| formula | symmetry | system | theory | result | experimental value |
|---|---|---|---|---|---|
| palladium selenate | C2/c | under uniaxial strain of +3.6% in the [100] direction | GGA-PBEsol | lattice constant a 8.052 Å; lattice constant c 7.739 Å; density 4.396 g/cm³; mean distance to the nearest neighbour 1.734 Å; shortest distance from O to its first shell of neighbours 1.681 Å; longest distance from O to its first shell of neighbours 1.684 Å | PdSeO4 (C2/c): a = 8.171, b = 5.286, c = 8.115 Å (single crystal, single-crystal X-ray diffraction, on the paper's own axes) |
| Y2LuAlO (yttrium lutetium aluminum oxide) | P4/mmm | at 10 GPa | r2SCAN meta-GGA | lattice constant a 4.590 Å; lattice constant c 4.432 Å; density 7.037 g/cm³; mean distance to the nearest neighbour 2.443 Å; shortest distance from Lu to its first shell of neighbours 2.216 Å; longest distance from Lu to its first shell of neighbours 2.216 Å | - |
| tetragonal zircon bismuth orthovanadate | I41/amd | under uniaxial strain of +3% in the [001] direction | r2SCAN meta-GGA | lattice constant a 7.234 Å; lattice constant c 6.647 Å; density 6.184 g/cm³; mean distance to the nearest neighbour 1.829 Å; shortest distance from Bi to its first shell of neighbours 2.365 Å; longest distance from Bi to its first shell of neighbours 2.577 Å | unstrained BiVO4 (dreyerite, I41/amd): density 6.25 g/cm³ (X-ray); unstrained BiVO4 (zircon, I41/amd): a = 7.3, c = 6.457 Å |
| AgSeO3 | P21/m | - | HSE06 hybrid DFT | lattice constant a 5.417 Å; lattice constant b 7.014 Å; lattice constant c 6.819 Å; density 6.151 g/cm³; mean distance to the nearest neighbour 1.848 Å; β of the conventional cell 101.8 ° | - |
| Hf5BN4 | I4/m | - | r2SCAN meta-GGA | lattice constant a 7.262 Å; lattice constant c 4.565 Å; density 13.23 g/cm³; mean distance to the nearest neighbour 2.268 Å; shortest distance from N to its first shell of neighbours 2.264 Å; longest distance from N to its first shell of neighbours 2.316 Å | - |
| alpha′-Ag3In | Pm-3m | - | r2SCAN meta-GGA | lattice constant a 4.188 Å; density 9.908 g/cm³; mean distance to the nearest neighbour 2.962 Å; shortest distance from In to its first shell of neighbours 2.962 Å; longest distance from In to its first shell of neighbours 2.962 Å | a = 4.144 Å (diffraction) |
| Y2RuNiZn intermetallic | Imm2 | biaxially strained by -2% in the (001) plane | r2SCAN meta-GGA | lattice constant a 4.031 Å; lattice constant b 8.096 Å; lattice constant c 5.722 Å; density 7.165 g/cm³; mean distance to the nearest neighbour 2.646 Å; shortest distance from Zn to its first shell of neighbours 2.513 Å | - |
| B3As2Sb | Imm2 | biaxially strained by +1.2% in the (010) plane | r2SCAN meta-GGA | lattice constant a 3.536 Å; lattice constant b 10.45 Å; lattice constant c 5.009 Å; density 5.457 g/cm³; mean distance to the nearest neighbour 2.108 Å; shortest distance from B to its first shell of neighbours 2.079 Å | - |
| Zr3CoNi2Al3 | P-62m | - | r2SCAN meta-GGA | lattice constant a 6.822 Å; lattice constant c 3.521 Å; density 6.214 g/cm³; mean distance to the nearest neighbour 2.569 Å | - |
| coloradoite (mercuric telluride) | - | - | r2SCAN meta-GGA | lattice constant a 6.573 Å; density 7.675 g/cm³; mean distance to the nearest neighbour 2.846 Å; shortest distance from Te to its first shell of neighbours 2.846 Å; longest distance from Te to its first shell of neighbours 2.846 Å | a = 6.429 Å (sphalerite, 298 K), density 8.12 g/cm³ (zincblende, calculated from unit cell) |
| WSTe | R3m | - | r2SCAN+D3(BJ) | lattice constant a 3.347 Å; lattice constant c 19.83 Å; density 8.895 g/cm³; mean distance to the nearest neighbour 2.522 Å; shortest distance from S to its first shell of neighbours 2.428 Å; longest distance from S to its first shell of neighbours 2.428 Å | - |
| HfNb2N (hafnium niobium nitride) | P4/nmm | - | r2SCAN meta-GGA | lattice constant a 3.276 Å; lattice constant c 11.24 Å; density 10.41 g/cm³; mean distance to the nearest neighbour 2.329 Å | - |
| Y3ScO6 (yttrium scandium oxide) | R-3 | - | r2SCAN meta-GGA | lattice constant a 9.444 Å; lattice constant c 10.96 Å; density 4.800 g/cm³; mean distance to the nearest neighbour 2.151 Å; shortest distance from Sc to its first shell of neighbours 2.102 Å; longest distance from Sc to its first shell of neighbours 2.140 Å | - |
| CdSnSiO5 | C2/c | under uniaxial strain of -1.6% in the [001] direction | r2SCAN meta-GGA | lattice constant a 6.730 Å; lattice constant b 8.755 Å; lattice constant c 7.154 Å; density 5.842 g/cm³; mean distance to the nearest neighbour 1.782 Å; shortest distance from Cd to its first shell of neighbours 2.141 Å | - |
| Cu6SnWSe4S4 | Imm2 | - | HSE06 hybrid DFT | lattice constant a 7.859 Å; lattice constant b 7.903 Å; lattice constant c 11.15 Å; density 5.411 g/cm³; mean distance to the nearest neighbour 2.336 Å; shortest distance from W to its first shell of neighbours 2.241 Å | - |
| K2Cd2OSe2 | C2/m | biaxially strained by +1.5% in the (010) plane | HSE06 hybrid DFT | lattice constant a 13.36 Å; lattice constant b 4.207 Å; lattice constant c 7.727 Å; density 4.276 g/cm³; mean distance to the nearest neighbour 2.498 Å; shortest distance from O to its first shell of neighbours 2.121 Å | - |
| TiPtNiZn intermetallic | I-4m2 | - | r2SCAN meta-GGA | lattice constant a 3.851 Å; lattice constant c 7.293 Å; density 11.27 g/cm³; mean distance to the nearest neighbour 2.652 Å; shortest distance from Pt to its first shell of neighbours 2.652 Å; longest distance from Pt to its first shell of neighbours 2.723 Å | - |
| Ba2CoPdN (barium cobalt palladium nitride) | P4/mmm | - | r2SCAN meta-GGA | lattice constant a 5.725 Å; lattice constant c 3.493 Å; density 6.584 g/cm³; mean distance to the nearest neighbour 2.514 Å; mean distance from Ba to its 2 nearest neighbours 2.863 Å | - |
| Fe6GaGe | P4/mmm | - | r2SCAN meta-GGA | lattice constant a 3.654 Å; lattice constant c 7.287 Å; density 8.150 g/cm³; mean distance to the nearest neighbour 2.580 Å | - |
| Mg2GeSe4 | I-42m | - | r2SCAN meta-GGA | lattice constant a 6.166 Å; lattice constant c 10.20 Å; density 3.746 g/cm³; mean distance to the nearest neighbour 2.425 Å | - |
| AcRhH6 (actinium rhodium hydride) | R-3m | - | r2SCAN meta-GGA | lattice constant a 4.805 Å; lattice constant c 12.14 Å; density 6.896 g/cm³; mean distance to the nearest neighbour 1.769 Å | - |
| ordered Mg0.75Hg0.25Te | P-43m | at 6 GPa | HSE06 hybrid DFT | lattice constant a 6.228 Å; density 5.387 g/cm³; mean distance to the nearest neighbour 2.689 Å; shortest distance from Mg to its first shell of neighbours 2.681 Å; longest distance from Mg to its first shell of neighbours 2.681 Å; change in volume -11.51 % | - |
| SrRu2Ge2 (strontium ruthenium germanide) | I4/mmm | - | r2SCAN meta-GGA | lattice constant a 4.320 Å; lattice constant c 10.32 Å; density 7.497 g/cm³; mean distance to the nearest neighbour 2.616 Å | - |
| In5NAs4 | Imm2 | - | r2SCAN meta-GGA | lattice constant a 4.153 Å; lattice constant b 20.99 Å; lattice constant c 5.819 Å; density 5.812 g/cm³; mean distance to the nearest neighbour 2.458 Å; mean distance from In to its nearest neighbour 2.386 Å | - |
| Zr8AgAuIn2 intermetallic | C2/m | biaxially strained by +1% in the (001) plane | r2SCAN meta-GGA | lattice constant a 8.783 Å; lattice constant b 8.804 Å; lattice constant c 7.132 Å; density 8.002 g/cm³; mean distance to the nearest neighbour 3.102 Å; shortest distance from Zr to its first shell of neighbours 3.098 Å | - |
| SrInB2O6 | R-3 | - | r2SCAN meta-GGA | lattice constant a 5.005 Å; lattice constant c 17.29 Å; density 4.251 g/cm³; mean distance to the nearest neighbour 1.562 Å | - |
| In4Al3As2Sb5 | R3m | - | r2SCAN meta-GGA | lattice constant a 4.426 Å; lattice constant c 76.10 Å; density 5.012 g/cm³; mean distance to the nearest neighbour 2.668 Å | - |
| AgCuIn intermetallic | I4mm | - | r2SCAN meta-GGA | lattice constant a 3.276 Å; lattice constant c 9.400 Å; density 9.421 g/cm³; mean distance to the nearest neighbour 2.729 Å; shortest distance from In to its first shell of neighbours 2.770 Å; longest distance from In to its first shell of neighbours 3.276 Å | - |
| Li5CuO4 | C2/m | -0.5% biaxial strain in the (100) plane | HSE06 hybrid DFT | lattice constant a 4.620 Å; lattice constant b 9.100 Å; lattice constant c 4.567 Å; density 2.904 g/cm³; mean distance to the nearest neighbour 1.880 Å; shortest distance from O to its first shell of neighbours 1.838 Å | - |
| NaAgO2 (sodium silver oxide) | C2/m | - | HSE06 hybrid DFT | lattice constant a 6.520 Å; lattice constant b 2.964 Å; lattice constant c 6.262 Å; density 5.127 g/cm³; mean distance to the nearest neighbour 2.101 Å; β of the conventional cell 119.3 ° | - |
| Zr2As (zirconium arsenide) | I4/mmm | - | r2SCAN meta-GGA | lattice constant a 3.943 Å; lattice constant c 15.22 Å; density 7.223 g/cm³; mean distance to the nearest neighbour 2.784 Å; shortest distance from As to its first shell of neighbours 2.782 Å; longest distance from As to its first shell of neighbours 2.880 Å | - |
| ordered In0.5Ga0.5S | P21/m | biaxially strained by +2.4% in the (010) plane | HSE06 hybrid DFT | lattice constant a 7.095 Å; lattice constant b 3.714 Å; lattice constant c 9.818 Å; density 3.388 g/cm³; mean distance to the nearest neighbour 2.378 Å; shortest distance from Ga to its first shell of neighbours 2.197 Å | - |